HSE predicts that Cr₂K₃P₃S₁₂ (P2₁/c) (geometry optimized at the r²SCAN+rVV10 level) has a theoretical min. direct gap of 3.10 eV.
GGA-PBE predicts that GaV4S8 (F-43m) has a mean atomic volume of 17.5 Å³ per atom. In the lab, GaV4S8 (F-43m) shows a volume of 17.34 Å³/atom (diffraction).
HSE predicts that half-Heusler SnNiHf has a mean atomic volume of 18.7 Å³ per atom. As measured, SnNiHf (F-43m) has a volume of 18.77 Å³/atom (diffraction).
rev-vdW-DF2 gives wurtzite BeO (P63mc) a theoretical min. direct gap of 7.61 eV. As measured, it has a band gap of 10.6 eV (wurtzite).
GGA-PBEsol gives rock-salt LaS a bulk modulus K of 90 GPa. In experiments on LaS (Fm-3m), the bulk modulus is 89 GPa.
HSE predicts that CdCl2 (R-3m) has a cell length a of 3.886 Å and a c-axis length of 20.092 Å. When it is measured, a = 3.846, c = 17.479 Å.
BLYP gives ZnMoO4 (P-1) an electronic contribution to the dielectric constant of 3.53.
r²SCAN gives NaGe3P3 (Pmc21) a cell length b of 8.398 Å and a c-axis length of 10.441 Å. When it is measured, a = 3.628, b = 8.407, c = 10.332 Å (93 K, diffraction, on the paper's own axes).
r²SCAN gives orthorhombic EuF₃ a μ_spin(Eu) of 5.82 Bohr magnetons.
r²SCAN predicts that strontianite (SrCO₃) has a ΔHf of -2.46 eV per atom. Experiment gives it a formation enthalpy of -294.6 kcal/mol (strontianite, 298 K).
GGA-PBEsol gives Na2Ti2Sb2O (I4/mmm) (remark: in its own antiferromagnetic order) a net spin moment of 0.00 Bohr magnetons per atom.
HSE gives Cs2Hg3S4 (Ibam) (on the r2SCAN+rVV10 structure) a theoretical min. direct gap of 2.90 eV. In experiments on Cs2Hg3S4 (Ibam), the band gap is 2.81 eV (direct).
HSEsol gives the iridium silicide IrSi₃ (P6₃mc) a mean atomic volume of 15.0 Å³ per atom. As measured, it has a volume of 13.57 Å³/atom (diffraction).
rVV10 gives cubic perovskite MnKF₃ a C33 of 120 GPa, a C44 of 22.9 GPa and a C66 of 22.9 GPa. Experimentally, MnKF3 (Pm-3m) has a C44 of 25.6 GPa (perovskite, single crystal, 298 K, Brillouin light scattering).
vdW-DF-cx predicts that the europium iridium germanide EuIrGe₃ (I4mm) has a mean atomic volume of 19.4 Å³ per atom.
GGA-PBE predicts that Mo3Sb7 (Im-3m) has a ΔHf of 0.00 eV per atom.
HSE06+D3 predicts that M'-YTaO4 (P2/c) has a theoretical min. direct gap of 6.19 eV. In the lab, YTaO4 (C2/c) shows an optical gap of 5.0 eV (single crystal, absorption edge from Tauc plots of polarized transmittance).
B3LYP gives corundum-type Ta₂Mg₄O₉ (P3̄c1) (remark: of the electrons alone, at long wavelengths) a n of 1.86 and a birefringence δ of 0.0199.
r2SCAN+D3 gives the yttrium iron boride Y₂Fe₁₄B (P4₂/mnm) a longitudinal sound velocity of 6.08 km/s, a S-wave velocity VS of 3.40 km/s and a TD of 476 K. In experiments on it, the Debye temperature is 429 K (298 K).
HSE gives Mn₃Sn intermetallic (P6₃/mmc) a C33 of 109 GPa, a C44 of 37.7 GPa and a C66 of 38.1 GPa. As measured, Mn3Sn (P63/mmc) has a C33 of 165.3 GPa (hexagonal kagome, antiferromagnetic, single crystal, 300 K, resonant ultrasound spectroscopy), a C44 of 52 GPa (hexagonal kagome, antiferromagnetic, single crystal, 300 K, resonant ultrasound spectroscopy) and a C66 of 50.8 GPa (hexagonal kagome, antiferromagnetic, single crystal, 300 K, resonant ultrasound spectroscopy).
B3LYP predicts that the potassium copper gallium selenide K₂CuGa₃Se₆ (C2/c) (geometry optimized at the r²SCAN+rVV10 level) has a theoretical band-gap energy of 2.66 eV.
r2SCAN0 gives LaOs4Sb12 (Im-3) a mean atomic volume of 23.5 Å³ per atom.
r2SCAN0 predicts that the neodymium boride NdB₆ (Pm3̄m) (remark: 4f levels left out) has a theoretical band-gap energy of 0.00 eV.
HSE gives Cs2CrO4 (Pnma) a theoretical min. direct gap of 4.80 eV.
vdW-DF3-opt2 predicts that rock-salt RbBr (Fm3̄m) has a C33 of 39.8 GPa, a C44 of 3.7 GPa and a C66 of 3.7 GPa. Experiment gives it a C44 of 3.88 GPa (single crystal, 300 K).
rev-vdW-DF2 predicts that marcasite-type CrSb₂ has a cell length a of 6.011 Å, a cell length b of 6.871 Å and a c-axis length of 3.300 Å. When it is measured, a = 6.034, b = 6.866, c = 3.266 Å (polycrystal, X-ray diffraction, on the paper's own axes).
an optimally tuned hybrid with spin-orbit coupling gives AgPdI₃O₉ (P1̄) (at the r2SCAN geometry) a theoretical band-gap energy of 3.91 eV.
rev-vdW-DF2 predicts that Ti2InC (P63/mmc) has a C33 of 254 GPa, a C44 of 89.2 GPa and a C66 of 111 GPa.
HSE06+D3 gives Ba2ZrS4 (I4/mmm) a mean atomic volume of 26.7 Å³ per atom.
optB86b-vdW gives Cs2CdGe3S8 (P212121) a cell length a of 7.427 Å, a cell length b of 12.255 Å and a c-axis length of 17.162 Å. Experiment gives it a = 7.419, b = 12.51, c = 17.084 Å (293 K, diffraction, on the paper's own axes).
vdW-DF-cx predicts that B11 AgTi has a mean atomic volume of 16.7 Å³ per atom. Experimentally, AgTi (P4/mmm) has a volume of 17.17 Å³/atom (diffraction).
rev-vdW-DF2 gives the barium strontium titanium oxide Ba₃Sr₂Ti₅O₁₅ (C2/m) a cell length a of 16.802 Å, a cell length b of 5.606 Å, a c-axis length of 6.866 Å and a β of 105.80 degrees.